[MACE-MPA-0 (machine-learned potential)] Sr2RhCoN (No. 123): E_form = 0.02 eV/atom
[DFT-PBEsol] GaSbO4 (C2/m): average electron effective mass = 0.23 mₑ
[BEEF-vdW] CsMnFeO6 (P-31m) (remark: not the ground state; doubtful: it includes the strain energy of another functional's geometry): E_form = -1.23 eV/atom
[PBEsol+D3(BJ)] C22H10Cl4N2 (No. 2), under 1 GPa: average electron effective mass = 1.97 mₑ
[DFT-PBEsol] Ga4SnSb2Te (No. 42), +2.4% biaxial strain in (001), no Poisson relaxation: E_strained − E_unstrained = 10.46 meV atom⁻¹, ⟨σ∥⟩ (tension positive) = 2.274 GPa
[HSE06+D3] SiI3At (Pmn21), at 4 GPa: average electron effective mass = 0.49 mₑ
[DFT-PBEsol] Ni4In3Sn2Sb (P3m1), -1.2% biaxial strain in the (0001) plane: volume per atom = 18.1 Å3/atom
[DFT-PBEsol] Ti3TaCoAl5 (No. 99): DOS within ~0.2 eV of EF = 0.715 states/eV per atom
[r2SCAN+D3(BJ)] NbZrV2Se8 (No. 10), under 1 GPa: net spin moment = 0.20 μ_B/atom
[WC] Fe5Pt4Ni (P4/mmm): DOS within ~0.2 eV of EF = 0.738 states/eV per atom, degree of spin polarisation around EF = -45.34 %, largest single-site spin moment (m_max) = 2.892 μ_B
[Vashishta (force field)] SiO2 (P6322), -3% uniaxial strain along [1-100], other dimensions held: E_strained − E_unstrained = 0.586 meV atom⁻¹, uniaxial stress σ (positive in tension) = -1.774 GPa
[DFT-r2SCAN] Mo4GaGeC2 (No. 187): volume per atom = 13.3 Å3/atom
[sX-LDA] Cr3Si-type Nb3Si, +2.4% [001] uniaxial strain: calculated energy gap = 0.00 eV [observed: unstrained Nb3Si (Pm-3n): band gap = 0 eV (a metal, no gap)]
[DFT-PBEsol] Ba6SnO8 (Fm-3m): VRH Poisson's ratio = 0.296, aggregate compressional wave velocity VP = 4.717 km s⁻¹, vt (polycrystal) = 2.539 km s⁻¹, ΘD (elastic) = 309.0 K
[mBEEF] anatase titanium(IV) oxide, [001]–[100] shear strain: +3.38%: hole conductivity effective mass (directional harmonic mean) = 1.543 mₑ, E_strained − E_unstrained = 1.997 meV atom⁻¹, τ_shear = 1.868 GPa [observed: unstrained TiO2 (anatase, I41/amd): hole mass = 0.8 m_e]
[HSE06+D3(BJ)] HfNbPtS6 (P3m1), -4.5% biaxial strain in the (0001) plane, other dimensions held: DOS within ~0.2 eV of EF = 0.172 states/eV per atom
[PET-OMat-S (machine-learned potential)] Fe4Co4SiGe3 (No. 8): vt (polycrystal) = 2.598 km s⁻¹, ΘD (elastic) = 382.9 K
[DFT-r2SCAN] TaVPt2Se8 (No. 2): DOS within ~0.4 eV of EF = 0.348 states/eV per atom, degree of spin polarisation around EF = 53.99 %, largest single-site spin moment (m_max) = 1.790 μ_B
[DFT-PBEsol] Ag2CuAu9 (No. 12): unit-cell edge length c = 4.965 Å, mass density = 17.18 g cm⁻³, nearest-neighbor distance averaged over all atoms = 2.818 Å, conventional unit-cell parameter β = 90.26 deg
[PBEsol0] K4F3Br (No. 47): calculated minimum direct band gap = 6.445 eV
[LDA+U] CaNi3SiGe3O12 (No. 148): net spin moment = 0.30 μ_B/atom
[DFT-PBEsol] B20 chromium monogermanide (No. 198), under 3 GPa: net spin moment = 0.33 μ_B/atom
[PET-OMat-S (machine-learned potential)] YPdP (No. 187): lowest optical phonon frequency at Γ (imaginary shown as negative) = 103.6 cm-1
[TASK] KMgBiI6 (No. 149), under biaxial strain of +1.5% in the (0001) plane: calculated energy gap = 3.86 eV